{"formula": "MgVO3", "sg": "Cmcm", "xc": "DFT (r2SCAN)", "net magnetic moment μ [μ_B/atom]": 0.2}
{"formula": "cubic PbZrO3", "sg": "Pm-3m", "measured": "PbZrO3 (Pbam): volume = 14.27 Å³/atom (100 K, diffraction)", "xc": "DFT (PBE)", "average volume per atom [Å3/atom]": 15}